First-principles data

Compound & Symmetry & Case & Functional & Result & lab value \\
\hline
tetragonal TaCrPt$_6$ & P4/mmm & - & r²SCAN & unscreened Drude ħω_p 3.56 eV; unscreened plasma energy (minimum over polarisation directions) 3.21 eV; solar-weighted absorptance of an optically thick sample 39 %; T$_{vis}$ of a 10 nm film 15 %; width of the hyperbolic frequency range 0.00 eV; mean interband ε″ (800–2500 nm) 41 & - \\
hexagonal Ti$_6$RuSb$_2$ & P-62m & recoil-free γ-ray resonance absorption by ruthenium-99 & r²SCAN & ruthenium isomer shift referenced to metallic ruthenium 0.39 mm/s; Ru quadrupole coupling constant 1.35 mm/s; principal EFG component V$_{zz}$ at the Ru site 17.4 ×10²¹ V/m²; electric field gradient asymmetry η at the ruthenium nucleus 0.01 & - \\
orthorhombic Sr$_2$MnGaO$_5$ & Ima2 & - & HSE06 & highest Mn on-site moment magnitude within atom-centered spheres 3.26 μ_B & ordered moment 3.16 μB (for Mn, neutron powder diffraction) \\
BiO(NO3) & Pcca & - & r2SCAN+rVV10 & N NQCC (absolute value) 0.631 MHz; maximum nitrogen nuclear quadrupole resonance (NQR) frequency 0.554 MHz & - \\
Mg5Ga3 & I4/mcm & - & r²SCAN & ρλ along the worst axis 15.3 ×10⁻¹⁶ Ω m² & - \\
C11H13ClN2O2 & P21 & - & r2SCAN+rVV10 & average Bader volume of C 9.5 Å3; average Bader volume of H 4.9 Å3; average Bader volume of O 18.6 Å3; average Bader volume of N 13.4 Å3; average Bader volume of Cl 36.1 Å3 & - \\
Ca2IrPd3Sn4 & P-4m2 & - & r²SCAN & ratio of absorption cross-section to particle volume for a small sphere suspended in water at wavelengths of 400 to 700 nm 30 μm²/μm³; ratio of absorption cross-section to particle volume for a small sphere suspended in water at wavelengths of 700 to 1350 nm 4.6 μm²/μm³ & - \\
orthorhombic C$_4$H$_7$AsO$_2$S$_2$ & Fdd2 & - & r2SCAN+rVV10 & electron band mass 2.30 m_0 & - \\